At the SCAN+rVV10 level, triclinic Al2SeSBr2 (P-1) shows a volume per atom of 27 Å³ per atom.
According to HSE03, tetragonal AlTlP2 (I-42d) has a volume per atom of 24 Å³ per atom.
At the SevenNet-l3i5 (machine-learned potential) level, rhombohedral KClF6 (R-3) (+0.75% uniaxial strain along [11-20]) shows a volume per atom of 15 Å³ per atom.
At the r²SCAN+SOC level, monoclinic SrZnSb (C2/m) shows a volume per atom of 30 Å³ per atom.
According to GFN1-xTB (tight binding), cubic InP (F-43m) (-2% biaxial strain in the (110) plane) has a volume per atom of 26 Å³ per atom. When unstrained InP (F-43m) is measured, the volume is 25.41 Å³/atom (diffraction).
According to optB88-vdW, Ti2CoAl3 (R-3m) (at 2 GPa) has a volume per atom of 15 Å³ per atom.
According to HSE06, orthorhombic Ga2BP3 (Imm2) has a volume per atom of 17 Å³ per atom.
At the MACE-MPA-0 (machine-learned potential) level, rhombohedral Cd4SSe2Te (R3m) (+1% biaxial strain in the (10-10) plane) shows a volume per atom of 31 Å³ per atom.
At the PBEsol level, monoclinic SbGa3Se4Te2 (Cm) shows a volume per atom of 28 Å³ per atom.
At the HSE06+D3 level, HfZrS4 (P2/m) shows a volume per atom of 23 Å³ per atom.
According to PBEsol, tetragonal Cd2HfZn3 (P4/mmm) has a volume per atom of 17 Å³ per atom.
At the PET-MAD-S 1.6 (machine-learned potential) level, Ta2H (I41/amd) shows a volume per atom of 13 Å³ per atom.
At the PET-OMat-S (machine-learned potential) level, Ta6Ni3Pt (Amm2) shows a volume per atom of 16 Å³ per atom.
At the MACE-MPA-0 (machine-learned potential) level, monoclinic CsGaSe2 (C2/c) (at 2 GPa) shows a volume per atom of 32 Å³ per atom.
According to r²SCAN+D3(BJ), orthorhombic Sr2GeO4 (Ama2) has a volume per atom of 15 Å³ per atom.
At the HSE06 level, hexagonal CsZnAs (P-6m2) shows a volume per atom of 31 Å³ per atom.
At the PET-OMat-S (machine-learned potential) level, tetragonal Ba2HfS2Se2 (I4/mmm) shows a volume per atom of 29 Å³ per atom.
At the PBEsol level, monoclinic KAsF4 (C2) shows a volume per atom of 17 Å³ per atom.
According to HSE06+D3(BJ), monoclinic ScBi3Se2Te4 (Pm) has a volume per atom of 30 Å³ per atom.
At the PBE0-1/3+SOC level, monoclinic Pt2Ge2TeS (P21) shows a volume per atom of 19 Å³ per atom.
According to PBEsol, Zr (Fm-3m) has a volume per atom of 22 Å³ per atom. Measurements on Zr (Im-3m) find a volume of 23.72 Å³/atom (diffraction).
At the HSE06 level, tetragonal Mg2CuAlSe4 (I-42m) (-3% biaxial strain in the (100) plane) shows a volume per atom of 24 Å³ per atom.
At the HSE06 level, hexagonal V3MoN4 (P-6m2) shows a volume per atom of 9 Å³ per atom.
At the HSE06 level, orthorhombic Fe6Co2NiSi3 (Imm2) shows a volume per atom of 11 Å³ per atom.
At the r2SCAN level, rhombohedral LuScO2 (R-3m) shows a volume per atom of 16 Å³ per atom.
At the HSE06 level, Ca2HgP2 (I4/mmm) shows a volume per atom of 28 Å³ per atom.
According to PBEsol, trigonal CaRh2O6 (P-31m) has a volume per atom of 12 Å³ per atom.
According to PBEsol, w-InN has a volume per atom of 15 Å³ per atom. Experiment gives InN (P63mc) a volume of 15.39 Å³/atom (diffraction).
According to CHGNet 0.3.0 (machine-learned potential), orthorhombic TaSi (Cmcm) has a volume per atom of 15 Å³ per atom.
At the PET-MAD-S 1.6 (machine-learned potential) level, hexagonal ScGa2 (P6/mmm) shows a volume per atom of 17 Å³ per atom. As measured, ScGa2 (Imma) has a volume of 18.06 Å³/atom (diffraction).
At the MACE-MPA-0 (machine-learned potential) level, zircon-type LuVO4 (I41/amd) shows a volume per atom of 13 Å³ per atom. Experimentally, it has a volume of 12.80 Å³/atom (298 K, diffraction).
According to LDA, cubic VFeCoAl (F-43m) has a volume per atom of 11 Å³ per atom.